Simulation summary

DFT-r2SCAN run on InPaO3 (Pm-3m) finished: bulk modulus B = 146 GPa
DFT-r2SCAN run on Ti9O2N8 (C2/m) finished: magnetic moment = 0.00 μ_B/atom
DFT-r2SCAN run on Ti2GaGeC(011) surface (Pnma) finished: surface energy γ = 1.54 J/m2
r2SCAN+rVV10 run on Sc3As2S (Immm) finished: ΔEf = -1.82 eV atom⁻¹
DFT-r2SCAN run on IrIn (Cmcm) finished: ΔEf = -0.04 eV atom⁻¹
r2SCAN+rVV10 run on SbP4 (P2/m) finished: modulus of rigidity (G) = 21 GPa, E-modulus = 53 GPa
DFT-r2SCAN run on Be3(PO4)2(11-20) surface (R3) finished: surface energy γ = 0.96 J/m2
RPA, on RPBE's structures run on ordered ScHf0.5Ti0.5Ir2(110) surface (Immm), sites: 2 finished: ΔE_ads of CO at the RPA level = -1.60 eV
r2SCAN+rVV10 run on NbOF3 (Cmcm) finished: density ρ = 4.30 g/cc, signed distance to the hull of all other phases (positive above) = -30 meV/atom, atomisation energy per atom = 5.75 eV atom⁻¹
r2SCAN+rVV10 run on Ba2HfSnS6 (P21/c) finished: density ρ = 5.21 g/cc, signed distance to the hull of all other phases (positive above) = 15 meV/atom, atomisation energy per atom = 5.05 eV atom⁻¹
DFT-PBEsol run on Ca2MgSi3 (Pnnm) finished: density ρ = 2.45 g/cc, D(EF) = 0.19 per eV per atom
DFT-r2SCAN run on Ca2CuO2Cl (R-3m) finished: volume per atom = 18.0 Å3/atom
RPBE run on KW5ReAsTe7(001) surface (P1) (remark: on the K side of (001), C next to Re, H to As and Re) finished: DFT-RPBE energy of side-by-side CH4 dissociation products = 0.89 eV
DFT-r2SCAN run on Ni2As(131) surface (Cmc21), spin polarization neglected (remark: perhaps lowered by a distortion) finished: surface energy γ = 1.25 J/m2
DFT-HSE06 run on CsPbF3 (Pnma) finished: volume per atom = 22.7 Å3/atom; vs experiment: CsPbF3 (Pm-3m): volume 22.12 Å³/atom (diffraction)
PBEsol, with the gap widened to HSE06's run on rock-salt MgSe (Fm-3m), carriers: holes finished: ε∞ (scissor-corrected to the HSE06 gap) = 6.0, ε_static (Eg widened to the HSE06 value) = 17.7
DFT-r2SCAN run on Mg4As2Te (Fd-3m) finished: ΔEf = -0.85 eV atom⁻¹
the study of a defect in DD-RSH-CAM (with r2SCAN+rVV10's lattice and size correction) run on Sr2CaSn2O7 (Cmc21), H interstitial defect (H_{i}) finished: DD-RSH-CAM donor ionization energy of interstitial hydrogen (level below EC) = 1.04 eV, defect acceptor level above the VBM (DD-RSH-CAM) = 4.91 eV, deepest defect level from the nearest band edge (DD-RSH-CAM) = 1.04 eV, ΔE_form(H_i, q = +1, EF = E_VBM) from DD-RSH-CAM with a H2(g) reservoir = -3.14 eV
DFT-PBEsol run on Sc2SiTe (R-3m) finished: bulk modulus B = 74 GPa
DFT-r2SCAN run on LiYbYWO6(111) surface (P21) (remark: may be polar) finished: surface energy γ = 1.16 J/m2
DFT-r2SCAN run on KAg2TaS4 (Ama2) finished: volume per atom = 28.3 Å3/atom
DFT-r2SCAN run on Li2PtGa (F-43m) finished: magnetic moment = 0.00 μ_B/atom
r2SCAN+rVV10 run on Pt2BiSb (Pmma) finished: volume per atom = 21.7 Å3/atom
r2SCAN+rVV10 run on AgNb2Se4 (R-3m) finished: magnetic moment = 0.00 μ_B/atom